Formula & Space group & Case & Functional & Remark & Result & experiment \\
\hline
C & - & sheet & PBEsol & doubtful & work function 4.3 eV & - \\
Ba$_2$SnTiO$_6$ & P4/mmm & -2% isotropic strain within the (001) plane & PBE & doubtful & direction-averaged hole mass m$_h$ (harmonic mean) 1.354 m₀ & - \\
cubic double perovskite barium zinc tungstate & - & uniaxial strain ∥ [110]: +2.4%, transverse dimensions constant & PBEsol & doubtful & conduction-band effective mass 1.43 m₀ & - \\
LaScAl$_2$O$_6$ & I-42m & - & PBE & - & computed direct band gap 3.059 eV & - \\
Ta$_3$CB$_2$ & Amm2 & - & MACE-MPA-0 (machine-learned potential) & - & arithmetic mean of the Voigt and Reuss shear moduli 100.2 GPa; VRH Young's modulus 260.1 GPa; Hill-averaged Poisson ratio 0.298; aggregate compressional wave velocity V$_P$ 5.098 km/s; transverse wave speed c$_T$ in a polycrystalline solid 2.733 km/s; Debye temperature derived from elastic moduli 398.0 K & - \\
Ba$_2$HfPbO$_6$ & P4/mmm & - & PBE & - & V/N 16 Å³/atom & - \\
YVSe$_2$Te$_2$ & P-6m2 & - & PBE+D3(BJ) & not the ground state & formation energy -0.7 eV per atom & - \\
cubic antiperovskite Ni$_3$ZnN & - & using the Ni$_3$ZnC cell parameters & rSCAN & - & average DOS within approximately ±0.2 eV of the Fermi level 0.617 states/eV per atom; largest single-site spin moment (m$_{max}$) 0.000 μB & - \\
KNi$_2$Se$_2$ & I4/mmm & -2% isotropic strain within the (001) plane & PBEsol & - & average DOS within approximately ±0.2 eV of the Fermi level 1.144 states/eV per atom; strain-induced change in total energy 3.400 meV atom⁻¹; average of the two in-plane principal stresses (tension taken as positive) -1.411 GPa & - \\
ScY2AlO6 & P-6m2 & - & MACE-MPA-0 (machine-learned potential) & - & K$_0$ 150 GPa & - \\
thorium disilicide & Fm-3m & - & LDA & doubtful & average electron speed at the Fermi level 6.900 10⁵ m/s & - \\
Li$_4$Cl$_3$Br & C2/m & -1.2% isotropic strain within the (010) plane & PBE & - & V/N 18 Å³/atom & - \\
fluorite-type barium chloride & - & +1.5% strain applied along the [001] axis & PBEsol & - & V/N 32 Å³/atom & unstrained BaCl2 (Fm-3m): volume 32.95 Å³/atom (diffraction) \\
Ba3Zr2SnO9 & P4/mmm & - & r²SCAN & - & conduction-band effective mass 0.45 m₀ & - \\
MnCoNi & P3m1 & -1.5% isotropic strain within the (0001) plane & r²SCAN & - & average DOS within approximately ±0.2 eV of the Fermi level 1.165 states/eV per atom; average electron speed at the Fermi level 2.549 10⁵ m/s; spin polarization P close to the Fermi level -21.50 %; largest single-site spin moment (m$_{max}$) 2.313 μB & - \\
1:2 ordered perovskite barium magnesium niobate & - & - & PBE & without LO-TO splitting & highest Γ-point phonon frequency 754 cm-1 & highest zone-centre phonon 789 cm⁻¹ (Raman spectroscopy) \\
Ag$_2$Cr$_3$NbO$_8$ & R-3m & - & PBE+U & - & magnetic moment per atom 0.6 μB per atom & - \\
GdYBi$_2$ & R-3m & - & PBEsol & - & largest single-site spin moment (m$_{max}$) 6.936 μB & - \\
CdCoO$_3$ & P4/mmm & initial space group P4/mbm & LAK & - & average DOS within approximately ±0.4 eV of the Fermi level 0.413 states/eV per atom; spin polarization P close to the Fermi level -61.75 %; largest single-site spin moment (m$_{max}$) 2.089 μB & - \\
CuPt-type GaInAs$_2$ & - & - & MACE-MPA-0 (machine-learned potential) & - & V/N 27 Å³/atom & - \\
Ba$_3$Zr$_2$S$_7$ & I4/mmm & (001) in-plane biaxial strain of -2.4%, no out-of-plane cell relaxation & PBE & - & mean nearest-neighbour distance 2.664 angstrom; minimum first-shell coordination distance d$_{min}$ of Zr 2.455 angstrom; longest Zr–neighbour distance in the first coordination sphere 2.589 angstrom & - \\
geikielite (MgTiO3) & R-3 & - & SevenNet-0 (machine-learned potential) & - & V/N 11 Å³/atom & volume 10.26 Å³/atom (diffraction) \\
SnC7 & P-43m & - & MACE-MPA-0 (machine-learned potential) & - & K$_0$ 215 GPa & - \\
FeNi2Ge & P4/mmm & +2% biaxial strain in the (001) plane & SevenNet-0 (machine-learned potential) & not the ground state & strain-induced change in total energy 3.491 meV atom⁻¹; average of the two in-plane principal stresses (tension taken as positive) 2.284 GPa & - \\
Sr$_3$Zr$_3$Sn$_2$C$_2$ & P-4m2 & - & PBEsol & - & average DOS within approximately ±0.2 eV of the Fermi level 0.568 states/eV per atom & - \\
VSnSe$_4$ & P-3m1 & - & HSE06 & - & magnetic moment per atom 0.2 μB per atom & - \\
lanthanum fluoride & Pnma & +0.5% strain applied along the [100] axis & PBE & doubtful: the result may have an error that comes from the set-up or the analysis & direction-averaged hole mass m$_h$ (harmonic mean) 8.167 m₀ & - \\
Ta$_3$VS$_{10}$ & P-4 & - & PBE & doubtful: it relaxed to a cell whose proportions differ from the given one's by over 8% & direction-averaged hole mass m$_h$ (harmonic mean) 0.939 m₀ & - \\
sulvanite-type Cu3TaSe4 & P-43m & -0.5% uniaxial strain along [111] & PBE & - & strain-induced change in total energy 0.057 meV atom⁻¹ & - \\
PbMgSe$_2$ & P3m1 & at 2 GPa & r²SCAN & - & conduction-band effective mass 0.43 m₀ & - \\
Ti2Si3C5 & P3m1 & - & LDA & - & computed energy gap 1.0 eV & - \\
FeZnPBr & Pm & +0.8% isotropic strain within the (100) plane & PBE & - & average DOS within approximately ±0.2 eV of the Fermi level 0.633 states/eV per atom; largest single-site spin moment (m$_{max}$) 2.702 μB; strain-induced change in total energy 0.496 meV atom⁻¹; average of the two in-plane principal stresses (tension taken as positive) 0.552 GPa & - \\